formula, space group, case, theory, remark, result, measured
VBrCl, Cm, at 1.5 GPa, PBE+D3(BJ), -, cell volume per atom 21.1 A^3/atom, -
InAlN2, P3m1, -, DFT-PBEsol, -, calculated E_gap 0.84 eV, "Al0.5In0.5N (alloy, wurtzite, P63mc): optical gap = 2.56 eV (film, sputtered on sapphire, degenerate n-type 10^20-10^21 cm-3, Burstein-Moss shifted)"
Sc₂InN₃, P3̄m1, -, DFT-r2SCAN, -, lowest ω_opt(Γ) (< 0 if imaginary) 123.5 cm⁻¹; mean clamped-ion dielectric constant 8.377; static refractive index n(0) averaged over directions 2.894; linear birefringence (e-ray index minus o-ray index) -0.049, -
Sn₅S₇Se₃, P3m1, "P3m1 chemical order, 20% hetero-pairs", PBE+D3(BJ), -, cell volume per atom 23.3 A^3/atom, -
beta-GaS, P6₃/mmc, +1.5% biaxial strain parallel to (0001), PBE+D3(BJ), -, cell volume per atom 22.0 A^3/atom, unstrained GaS (P63/mmc): volume = 21.57 Å³/atom (diffraction)
MnFe3, P2/m, -, MS2, doubtful: it includes the strain energy of another functional's geometry, E_f 0.04 eV per atom, -
ZnSn₃O₄, P4mm, external pressure of 1 GPa, rev-vdW-DF2, -, relative volume variation -4.049 %, -
GaAlP2, P3m1, -, DFT-r2SCAN, -, cell volume per atom 20.4 A^3/atom, -
TiSiO₄, Cmmm, -1% biaxial strain parallel to (001), DFT-PBE, -, CBM effective mass 0.85 m0, -
Y₂VPO₈, I4̄m2, -2% biaxial strain parallel to (001), B3LYP, -, calculated E_gap 4.86 eV, -
Cd₄GeSiO₈, I4̄, same cell size and shape as Zn₄GeSiO₈, DFT-PBEsol, -, calculated minimum direct band gap 1.180 eV, -
MnSi, Pm3̄m, -, DFT-PBEsol, -, cell volume per atom 10.7 A^3/atom, MnSi (P213): volume = 11.82 Å³/atom (diffraction)
FeCoNi, Imm2, +3% biaxial strain parallel to (001), DFT-PBEsol, -, D(E) averaged from about 0.2 eV below to about 0.2 eV above E_F 1.240 states/eV per atom; ⟨v_F⟩ 2.379 10⁵ m/s; spin polarization ratio near the Fermi energy -73.38 %; maximum spin magnetic moment on a single atom 2.668 μ_B, -
Y₃Au₃Sb₄, I4̄3d, +2.4% biaxial strain parallel to (001), HSE06@PBE, -, calculated E_gap 0.89 eV, -
In3GaP4, P-43m, -, SevenNet-0 (machine-learned potential), -, cell volume per atom 25.0 A^3/atom, -
InGa₅N₆, Cm, -, DFT-PBE, -, directionally averaged hole effective mass (harmonic mean) 0.388 m0, -